Calculated properties

When Ga3AlN4 (Amm2) (+2% [010] uniaxial strain) is calculated with GGA-PBEsol, the calculated bandgap energy is 2.1 eV. When Al0.25Ga0.75N (alloy) is measured, the optical gap is 4.2 eV (film, nanostructure, 10 K, approximate absorption edge, waveguide layer in GaN quantum dot heterostructure, photoluminescence excitation).
When a 2D form of Ga3TeSeS (under an in-plane biaxial strain of +3%) is calculated with GGA-PBE, the electron affinity (EA) is 4.2 eV.
When Ga4TeSe2S (P3m1) is calculated with r²SCAN+D3(BJ) (remark: doubtful: it includes the strain energy of another functional's geometry), the E_form is -0.6 eV/atom.
We ran PBE+D3 on GeSiAs2Cl2 (C2) ((001) in-plane biaxial strain of +1.5%) and found that its cell volume per atom is 31 A^3/atom.
We ran LAK on Mg3Au (P63/mmc) (on the lattice of Mg3Ir) (remark: doubtful) and found that its mean density of states in a window of roughly ±0.2 eV centred on EF is 0.269 states/eV per atom.
We ran GGA-PBEsol on Mg2Cd2Se3Te (P3m1) (remark: doubtful: it includes the strain energy of another functional's geometry) and found that its E_form is -0.8 eV/atom.
When Cd2PCl (P3m1) is calculated with PET-OMat-S (machine-learned potential), the C44 is 5.61 GPa, the Poisson's ratio (Hill) is 0.320, the polycrystalline P-wave velocity is 3.046 km/s, the vt (polycrystal) is 1.566 km/s and the θD from the mean sound velocity is 169.1 K.
When rutile HfO2 (at 6 GPa) is calculated with CHGNet 0.3.0 (machine-learned potential), the cell volume per atom is 12 A^3/atom. Experiment gives HfO2 (P21/c) at ambient pressure a volume of 11.53 Å³/atom (diffraction).
We ran r²SCAN+D3(BJ) on TeBr2 (P42/mnm) (at 1 GPa) and found that its cell volume per atom is 39 A^3/atom.
When Ni4InBi (P-6m2) (at 8 GPa) is calculated with GGA-PBE, the cell volume per atom is 14 A^3/atom.
When half-Heusler HfNiSi (+1.5% [001] uniaxial strain) is calculated with HSE, the calculated direct gap Eg,dir is 1.531 eV.
When Ru3Pd2Ge2Si3 (Cmmm) (at 1.5 GPa) is calculated with r²SCAN, the cell volume per atom is 13 A^3/atom.
When rhombohedral Ba2BiTaO6 is calculated with SCAN (remark: doubtful: it includes the strain energy of another functional's geometry), the E_form is -2.8 eV/atom.
We ran EAM (force field) on NiFe (R-3m) and found that its cell volume per atom is 11 A^3/atom. Experimentally, NiFe (P4/mmm) has a volume of 11.49 Å³/atom (diffraction).
When Cs2Co4Zn2O7 (P42/mnm) is calculated with PBE+U, the unit-cell parameter a is 11.11 angstrom and the lattice constant c is 3.521 angstrom.
We ran MACE-MPA-0 (machine-learned potential) on In2AsSb (P-4m2) and found that its bulk modulus B0 is 45 GPa.
When Sr2TiSnO6 (Fm-3m) (with the lattice vectors of Sr2ZrSnO6) is calculated with HSE06+D3(BJ), the calculated direct gap Eg,dir is 4.303 eV.
We ran GGA-PBEsol on AgW2O6 (Fm-3m) and found that its cell volume per atom is 13 A^3/atom.
We ran WC on ZrTi5 (P-6m2) (at 20 GPa) and found that its mean density of states in a window of roughly ±0.2 eV centred on EF is 0.910 states/eV per atom.
When ZnSiO3 (Imm2) (Imm2 before geometry optimization) is calculated with GGA-PBEsol (remark: without LO-TO splitting), the ω_max(Γ) is 877 cm-1.
We ran PBE+D3(BJ) on Hf2ZrS6 (R-3) (+2.25% biaxial strain in the (0001) plane) and found that its unit-cell parameter a is 6.393 angstrom, its lattice constant c is 17.07 angstrom, its theoretical density is 5.282 g cm⁻³, its avg. NN distance rNN is 2.555 angstrom, its smallest first-neighbour distance of hafnium is 2.552 angstrom and its distance from Hf to its farthest first-shell neighbor is 2.553 angstrom.
When ThPt2 (Fd-3m) is calculated with GGA-PBEsol, the calculated bandgap energy is 0.0 eV. Measurements on ThPt2 (I4/mmm) find a band gap of 0 eV (metallic, no gap).
We ran vdW-DF-C09 on rutile-type SiO2 and found that its calculated direct gap Eg,dir is 5.037 eV. In the lab, SiO2 (P42/mnm) shows an optical gap of 8.75 eV (single crystal, 290 K, optical absorption threshold).
We ran PET-MAD-S 1.6 (machine-learned potential) on CSn2N4 (Pm) (remark: without LO-TO splitting) and found that its ω_max(Γ) is 1302 cm-1.
When a 2D form of CdI2 is calculated with GGA-PBE, the lowest zone-center optical phonon frequency (negative if imaginary) is 45.33 cm-1.
When Co2PtNi9 (P4/mmm) is calculated with PET-OMat-S (machine-learned potential) (remark: without LO-TO splitting), the ω_max(Γ) is 272 cm-1.
We ran PBE+D3(BJ) on Nb3VSe4Te4 (P3m1) ((10-10) in-plane biaxial strain of +2%) and found that its cell volume per atom is 23 A^3/atom.
We ran rev-vdW-DF2 on BrF3 (Cmc21) (+2% [001] uniaxial strain) and found that its hole eff. mass (directional harmonic avg.) is 1.857 m0, its energy difference ΔE with respect to the unstrained lattice is 0.550 meV/atom and its uniaxial stress (tension positive) is 0.501 GPa.
We ran MACE-MPA-0 (machine-learned potential) on TiVC (R3m) and found that its C44 is 16.35 GPa, its Poisson's ratio (Hill) is 0.409, its polycrystalline P-wave velocity is 6.530 km/s, its vt (polycrystal) is 2.566 km/s and its θD from the mean sound velocity is 378.4 K.
We ran r²SCAN on NaCa2V3O10 (P4/mmm) (with the lattice vectors of NaCa2Nb3O10) and found that its calculated bandgap energy is 0.3 eV.
We ran PET-OMat-S (machine-learned potential) on Co4HfVSi4 (Cmmm) and found that its cell volume per atom is 13 A^3/atom.
We ran EAM (force field) on FeCoNi (P2/m) (+0.8% [001] uniaxial strain) and found that its cell volume per atom is 11 A^3/atom.